Computed values

We ran fully quasi-harmonic phonons in HSE06 (with r2SCAN's k-mesh correction) on monoclinic lithium niobium oxide (LiNb₃O₈) in #14 and found that its HSE06 fully quasi-harmonic mean linear CTE at 300 K is 12.1 ppm/°C.
We ran fully quasi-harmonic phonons in HSE06 (with r2SCAN's k-mesh correction) on kesterite Ag₂ZnGeS₄ in #82 and found that its HSE06 fully quasi-harmonic mean linear CTE at 300 K is 9.3 ppm/°C.
When thortveitite-type Lu₂Si₂O₇ is calculated with fully quasi-harmonic phonons in HSE06 (with r2SCAN's k-mesh correction), the HSE06 fully quasi-harmonic mean linear CTE at 300 K is 2.3 ppm/°C. Experimentally, it has a linear thermal expansion coefficient of 5.4 10⁻⁶/K (polycrystal, 295 to 1523 K, dilatometry up to 1250 °C).
We ran fully quasi-harmonic phonons in HSE06 (with r2SCAN's k-mesh correction) on orthorhombic zirconium tin oxide (ZrSnO₄) in #65 and found that its HSE06 fully quasi-harmonic mean linear CTE at 300 K is 3.3 ppm/°C.